CaNi$_4$Si in Cmmm / DFT-r2SCAN / bulk modulus 146 GPa
Fe$_5$Co(010) surface in Cmmm / DFT-r2SCAN / work function 4.87 eV
Sc$_3$SnN$_2$(20$\bar{2}$3) surface in P6$_3$/mmc / r2SCAN+rVV10 / surface energy 1.77 J/m²
NaHg$_2$O$_2$I in P6$_2$22 / DFT-r2SCAN / density 7.40 g/cm³ / energy above competing phases -46 meV/atom / cohesive energy 2.31 eV/atom
DyCuOSe in P4/nmm, Ni$_{\mathrm{Cu}}$ defect / the study of a defect (r2SCAN, against HSE06's band edges) / defect's formation energy in mid-gap, under the growth that favours it 0.76 eV
YRh16Pt7 in Cm, dilute Y solute / DFT-r2SCAN (remark: with the Y on Rh) / heat of solution of the dopant -1.97 eV / heat of solution of the dopant at saturation 2.26 eV / change of volume by one atom of the dopant 9.3 Å³ / binding energy of the dopant with a vacancy 0.35 eV
ScTi$_2$O$_5$ in C2/c / DFT-r2SCAN / volume 11.1 Å³ per atom
Nb$_2$IrAl$_3$(10$\bar{1}$0) surface in P6$_3$/mmc / DFT-r2SCAN / work function 3.93 eV
Pb$_2$TiO$_4$ in Pnma / DFT-r2SCAN / volume 17.8 Å³ per atom
K$_3$TaS$_4$ in Pnma / r2SCAN+rVV10 / volume 28.7 Å³ per atom; vs experiment: volume 29.71 Å³/atom (293 K, diffraction)
Rh$_2$SnSb(110) surface in Pmc2$_1$ / RPBE (remark: on (110), C next to Rh, O to Rh and Sn) / barrier to splitting gaseous CO2 in RPBE 1.65 eV / transition-state energy for splitting CO2 in RPBE 1.65 eV / energy of CO2's fragments side by side in RPBE 1.54 eV
Sr$_3$Sn$_5$ in Cmcm, S$_{\mathrm{i}}$ defect / DFT-r2SCAN / binding energy of one added S atom 0.98 eV / volume that one added S atom takes up 33.6 Å³ / change of the cell's net moment with one S atom added 0.00 μB
K$_3$GeTe$_3$ in C2/m / DFT-r2SCAN / bulk modulus 15 GPa
Bi$_{12}$In$_3$WO$_{28}$(010) surface in P1 / DFT-r2SCAN / surface energy 0.56 J/m²
Y$_4$Ni$_3$Bi$_8$ in P$\bar{4}$2m / r2SCAN+rVV10 / density 9.74 g/cm³ / energy above competing phases 31 meV/atom / cohesive energy 4.08 eV/atom / states at Fermi level 0.43 per eV per atom
AlVO3 in R-3, start: r²SCAN / spin-polarised G₀W₀@r2SCAN (with r2SCAN+U's spin-orbit coupling added) / band gap by G0W0 from r2SCAN with spin-orbit coupling 1.58 eV / splitting of the conduction edge between the spins by G0W0 from r2SCAN with spin-orbit coupling 0.00 eV / margin from the conduction edge up to the lowest empty d level by G0W0 from r2SCAN with spin-orbit coupling 0.00 eV
ferrite (Fe), (110)-oriented surface, slab: large / learned potential, on a structure that it relaxed and DFT didn't / adsorption energy of O by a learned potential, on a structure that it relaxed and DFT didn't -0.803 eV
SrIrO$_3$ in Cmcm / DFT-r2SCAN / largest atomic moment 0.40 μB / magnetisation 0.00 T / size of the spin polarisation at Fermi level 0.00 % / lead of parallel spins over the best other order -7 meV per magnetic atom
Co$_{20}$Al$_3$B$_6$ in Fm$\bar{3}$m / DFT-r2SCAN / magnetic moment 0.80 μB per atom; vs experiment: saturation moment per atom 0.41 μB (Cr23C6 type)
RuSi$_8$As$_8$S$_7$ in P1 / r2SCAN+rVV10 / density 3.67 g/cm³ / energy above competing phases 191 meV/atom / cohesive energy 4.04 eV/atom
N$_6$SO$_2$(20$\bar{1}$) surface in C2/c / r2SCAN+rVV10 / surface energy 0.11 J/m²
chalcopyrite AgGaSe$_2$ in I$\bar{4}$2d, V$_{\mathrm{Se}}^{0}$ defect, under selenium-rich conditions / DFT-HSE06 / formation energy 2.79 eV
ordered Sb$_2$Te$_{1.5}$Se$_{1.5}$ in Pmc2$_1$ / r2SCAN+rVV10 / calculated least direct gap 0.97 eV
KRu2P2 in I4/mmm / r2SCAN+rVV10 / density 5.12 g/cm³ / cohesive energy 4.99 eV/atom / states at Fermi level 0.432 per eV per atom